With DFT-r2SCAN, we obtain for monoclinic Cs<sub>2</sub>Au<sub>2</sub>CdAs<sub>2</sub> (space group #12) an atomic volume of 39.8 Å^3/atom.
Calculations on LiBiHf2S6 (space group C2/m) with r2SCAN+rVV10 yield an atomic volume of 22.1 Å^3/atom.
With r2SCAN+U, we obtain for NaGeVSiO6 (space group C2) an atomic volume of 11.2 Å^3/atom.
In the lab, Na2S (Fm-3m) shows a volume of 23.39 Å³/atom (diffraction). Calculations on orthorhombic Na<sub>2</sub>S (space group #25) with DFT-r2SCAN yield an atomic volume of 23.1 Å^3/atom.